Computed values

monoclinic CoNi4Si10 [C2/m], neutral vacancy on the Ni sublattice (VNi) (site 2 of 2), 45 atoms per supercell, pure elements as reference
functional: MACE-MPA-0 (machine-learned potential)
formation energy: 2.3 eV

MgSnF6 [R-3], (11-20) surface, 13.3 Å film
functional: HSE12
calculated direct gap Eg,dir: 7.826 eV

monoclinic BiSb5Se6Te3 [Cm], 2D slab, 1-layer-thick film
functional: HSE06+D3(BJ)
calculated direct gap Eg,dir: 1.389 eV

monoclinic Cs2Tl3Br5 [C2/m], Se replacing Br (SeBr) (next to 2 Tl), 1 in every 15 substituted
functional: r2SCAN+D3(BJ)
total spin magnetic moment of the cell: 1 μB
largest on-site spin moment: 0.429 μB

hexagonal Ti4GaC2S [P-6m2]
functional: LDA
remark: doubtful: it includes the strain energy of another functional's geometry
enthalpy of formation: -1.2 eV per atom

PtAg [Pmmn]
functional: LDA
mean density of states in a window of roughly ±0.2 eV centred on EF: 0.470 states/eV per atom
avg. Fermi velocity vF: 6.938 10⁵ m/s

triclinic Y8IrZn2 [P-1], neutral antisite Y on the Zn sublattice (YZn), cell size N_atoms = 33
functional: r2SCAN
mean density of states in a window of roughly ±0.4 eV centred on EF: 0.831 states/eV per atom

rhombohedral Ba2BiTaO6, Zr replacing Ta (ZrTa), 1 in every 4 substituted
functional: LDA
remark: doubtful: it includes the strain energy of another functional's geometry
ΔE_sub: 0.8 eV

InAl2GaP3Sb [Pm]
functional: HSE06
enthalpy of formation: -0.4 eV per atom

triclinic Co4Sb4Te3S [P1]
functional: r2SCAN
ΔE_mix vs. P21/c CoSbS and P21/c CoSbTe: 42.97 meV per atom

orthorhombic Zr3Ti3Au2 [Pmm2], neutral antisite Zr on the Au sublattice (ZrAu) (site 1 of 2), 32 atoms per supercell, pure elements as reference
functional: BEEF-vdW
remark: doubtful: it includes the strain energy of another functional's geometry
formation energy: 2.1 eV

rhombohedral Bi2Se2Te [R3m]
functional: HISS
calculated direct gap Eg,dir: 0.965 eV
mh* (harmonic average over directions): 0.293 mₑ
measured: Bi2Se2Te (alloy, R-3m): band gap = 0.25 eV (ARPES at 10-80 K)

tetragonal Mg2Ir2Si [P4/mbm], neutral vacancy on the Si sublattice (VSi), 40 atoms per supercell, pure elements as reference
functional: PET-MAD-S 1.6 (machine-learned potential)
formation energy: 3.3 eV

Zn5SSe3Te [R3m], As substituting for S, 1 in 4
functional: r2SCAN
remark: doubtful: the moment doesn't fit the electron count, so bands are partly filled on this k-mesh
total spin magnetic moment of the cell: 0.556 μB
largest on-site spin moment: 0.066 μB

orthorhombic Nb5Si3 [Fmmm], Bi replacing Si (BiSi) (site 3 of 3), 1 in every 12 substituted
functional: PET-OMAD-S (machine-learned potential)
ΔE_sub: 3.9 eV

Si4CGe3 [P3m1], (11-20) surface, 7.4 Å film
functional: rev-vdW-DF2
remark: doubtful: it includes the strain energy of another functional's geometry
surface formation energy: 0.6 J/m²